1. Eu2GeI6 (P-31m): DFT-HSE06 computed VBM–CBM gap 2.99 eV
2. Zn2Ga3Al4 (C2/m): DFT-r2SCAN abs. cross section per particle volume (small sphere in water, 400–700 nm) 2.5 μm²/μm³, abs. cross section per particle volume (small sphere in water, 700–1350 nm) 0.89 μm²/μm³
3. TaNi5Zn2 (I4/mmm): DFT-r2SCAN color coordinate L* 85, a* -3, colour coordinate b* 5, C* (CIELAB color) 6
4. SnAuYSeS2 (Cmcm): r²SCAN+rVV10 energy above the convex hull 112 meV per atom, E_coh 4.51 eV atom⁻¹, mass density 6.11 g/cc, ΔHf (incl. SOC) -1.093 eV atom⁻¹
5. CuRh6Mn (P4/mmm): DFT-r2SCAN nearest-neighbour Mn–Rh distance 2.67 Å, nearest-neighbour Rh–Cu distance 2.67 Å, nearest-neighbour Rh–Rh distance 2.67 Å
6. CuNi9Ge2 (P4/mmm): DFT-r2SCAN intraband plasma frequency 3.37 eV, RMS Fermi velocity 2.47 ×10⁵ m/s, ρ0λ product 12.6 ×10⁻¹⁶ Ω m², plasma frequency along the direction where it is lowest 2.99 eV, max. plasma freq. 3.55 eV, ρ0λ along the best axis 11.4 ×10⁻¹⁶ Ω m²
7. ScYSb (I4/mmm): r²SCAN+rVV10 R(450 nm) 39 %, R(550 nm) 32 %, R(633 nm) 33 %, R(650 nm) 34 %
8. La4CrGa12 (Im-3m): DFT-r2SCAN partial DOS of La 5d states at EF per eV and La atom 0.45, partial DOS of La 4f states at EF per eV and La atom 0.11, partial DOS of Cr 3d states at EF per eV and Cr atom 0.33, partial DOS of Ga 4s states at EF per eV and Ga atom 0.059, partial DOS of Ga 4p states at EF per eV and Ga atom 0.27
9. Mg2CrTa2O8 (P-1): r²SCAN+U shifted to the HSE06 gap static refractive index n(0) 2.01, high-frequency dielectric constant 4.05, refractive index n (λ = 589 nm) 2.08, long-wavelength Δn 0.075, birefringence at 589 nm 0.104, V-number 17
10. LaRhBi3 (Pbcm): r²SCAN+rVV10 mean atomic volume 27.1 Å³ per atom
11. PaSc2NaO6 (R3): DFT-HSE06 computed VBM–CBM gap 5.21 eV
12. C20H38N2O8 (P-1): DFT-HSE06 computed VBM–CBM gap 6.31 eV
13. Ga5AgRh4 (P4/mmm): DFT-r2SCAN interband ε2 at 0.5 eV 43, interband ε2 at 0.75 eV 44, interband ε2 at 1 eV 43, interband ε2 at 1.25 eV 38, interband ε2 at 1.5 eV 30, interband ε2 at 2 eV 17
14. Sn2InAuBa (Imm2): DFT-r2SCAN size of the In NMR quadrupolar coupling CQ 159 MHz, highest-frequency In NQR line 25.4 MHz
15. Zn3AuBa4 (Pmm2): DFT-r2SCAN wavelength of the reflectance dip 400 nm, reflectance at the dip minimum 33 %
16. Cu6La2Sr (P6/mmm): DFT-r2SCAN mean atomic volume 21.1 Å³ per atom
17. SrLi4P2 (R-3m): DFT-r2SCAN splitting of the top two valence bands 0.00 eV
18. RuLuB2 (Pnma): DFT-r2SCAN mean atomic volume 11.9 Å³ per atom [experiment: volume 11.93 Å³/atom (diffraction)]
19. PdCuO2 (Pmna): r²SCAN+U mean atomic volume 11.6 Å³ per atom
20. SnZr4C2S (P-6m2): DFT-r2SCAN per-atom electron population of the occupied Zr(4d) states 2.9, barycentre of the filled part of the Zr 4d band referenced to the Fermi energy -3.18 eV, per-atom electron population of the occupied Sn(5s) states 1.5, barycentre of the filled part of the Sn 5s band referenced to the Fermi energy -7.62 eV, per-atom electron population of the occupied Sn(5p) states 2.8, barycentre of the filled part of the Sn 5p band referenced to the Fermi energy -2.94 eV
21. Tl2UO4 (thallium uranate) (I4/mmm): DFT-r2SCAN splitting of the top two valence bands 0.84 eV
22. Ag2MgSc (P4/mmm): DFT-r2SCAN mean atomic volume 19.1 Å³ per atom
23. CuSrP2O7 (P2_1/c): DFT-r2SCAN per-atom electron population of the occupied Cu(3d) states 9.2, occupied Cu 3d band center relative to the valence band maximum -1.82 eV, per-atom electron population of the occupied P(3p) states 1.1, occupied P 3p band center relative to the valence band maximum -5.87 eV, per-atom electron population of the occupied O(2p) states 5.1, occupied O 2p band center relative to the valence band maximum -3.50 eV
24. Cs2CuSbBr6 (Fm-3m): r²SCAN+rVV10 per-atom electron population of the occupied Cs(5p) states 6.0, occupied Cs 5p band center relative to the valence band maximum -8.45 eV, per-atom electron population of the occupied Cu(3d) states 9.8, occupied Cu 3d band center relative to the valence band maximum -1.55 eV, per-atom electron population of the occupied Sb(5s) states 1.9, occupied Sb 5s band center relative to the valence band maximum -8.86 eV
25. Hf3Fe4Al (P4/mmm): DFT-r2SCAN partial DOS of Hf 5d states at EF per eV and Hf atom 0.23, partial DOS of Fe 3d states at EF per eV and Fe atom 0.27, partial DOS of Al 3p states at EF per eV and Al atom 0.21
26. perovskite strontium hafnium sulfide (Pnma): r²SCAN + SOC spin-orbit-induced spin splitting in the valence band 0.00 meV, valence-band spin-splitting strength αv 0.00 eV Å, CB spin splitting 0.00 meV, conduction-band spin-splitting coefficient α 0.00 eV Å
27. AgCuIrF6 (P42nm): DFT-r2SCAN unsigned on-site spin magnetic moment (Cu, w/ SOC) 0.53 Bohr magnetons, total spin magnetic moment with spin-orbit coupling 0.85 μB per formula unit
28. CH3KN2O (Pbca): r²SCAN+rVV10 m*h,b 3.1 mₑ, a-axis hole effective mass 36 mₑ
29. Pd8CrMo2 (C2/m): DFT-r2SCAN partial DOS of Mo 4d states at EF per eV and Mo atom 1.29, partial DOS of Cr 3d states at EF per eV and Cr atom 0.88, partial DOS of Pd 4d states at EF per eV and Pd atom 0.49
30. LaMn4S8 (R-3m): DFT-r2SCAN ρλ product along the least favorable axis 87.1 ×10⁻¹⁶ Ω m², spin polarization P of the electric current 82 %
31. HoLa2Tl3Se6 (C2/m): DFT-HSE06 (remark: 4f levels left out) computed minimum direct band gap 2.30 eV, computed band gap including spin-orbit coupling 1.80 eV, computed minimum direct band gap with spin-orbit coupling 2.26 eV
32. ZnAg2Ca (Pnma): DFT-r2SCAN ε′(633 nm) -14, imaginary permittivity ε″ at 633 nm 14